Compound  Space group  Case  Functional  Remark  Result  measured
rock-salt barium monoselenide  Fm-3m  (001) surface plane, 13.3 Å film  r2SCAN meta-GGA  -  computed band gap 2.36 eV  bulk BaSe (Fm-3m): band gap = 3.58 eV
tetragonal Cu$_3$Ni$_5$  I4/mmm  Mn-for-Cu substitution (next to 4 Cu and 8 Ni), 16.7% Mn  DFT (PBE)  -  net spin moment of the cell 7.968 μB; largest spin moment on one atom 3.340 μB  -
CuZnO$_2$  -  (110)-oriented film, about 8 Å thick ({110} on the underlying tetragonal axes), with Ge for the outermost Cu  r2SCAN meta-GGA  -  ionization potential 5.61 eV  -
rock-salt lead monotelluride  Fm-3m  (110) surface plane, 13.9 Å film  r2SCAN meta-GGA  -  ionization potential 4.97 eV  PbTe (Fm-3m): ionisation energy = 5 eV (sum of gap and electron affinity)
O3-sodium cobalt oxide  -  (11-20) surface plane, 4.3 Å film  r2SCAN meta-GGA  -  work function 3.49 eV  -
monoclinic Sc$_2$InGaO$_6$  Cm  N-for-O substitution (next to 1 Ga), 1 in 18  SevenNet-l3i5 (machine-learned potential)  -  substitution energy 4.87 eV  -
HfTiO4  I-4m2  (100) surface, 7.8 Å film  r2SCAN meta-GGA  doubtful: it includes the strain energy of another functional's geometry  surface energy 0.85 J/m²  -
titanium(IV) oxide (anatase)  -  (100) surface plane, 5.7 Å film  HSE06 hybrid DFT  -  ionization potential 7.96 eV  TiO2 (anatase, I41/amd): ionisation energy = 7.3 eV (valence band maximum relative to vacuum)
CaMnFeAs2  I-4m2  (100) surface, 3.8 Å film  DFT (PBEsol)  -  mean distance to the nearest neighbour 2.442 Å  -
orthorhombic hafnium germanate (HfGeO$_4$)  Cmmm  -  DFT (PBE)  -  energy of formation -2.44 eV per atom  -
rhombohedral In$_2$Al$_3$P$_3$As$_2$  R3m  (11-20) surface plane, 6.1 Å film  DFT (PBEsol)  -  mean distance to the nearest neighbour 2.398 Å; distance between the film's outermost nuclei 4.627 Å; shortest distance between two atoms 2.317 Å  -
tetragonal Cu$_8$Sb$_3$As  P4mm  neutral Cu-site vacancy (site 3 of 6), 24-atom cell  DFT (PBEsol)  -  density of states within about 0.4 eV of the Fermi level 0.326 states/eV per atom  -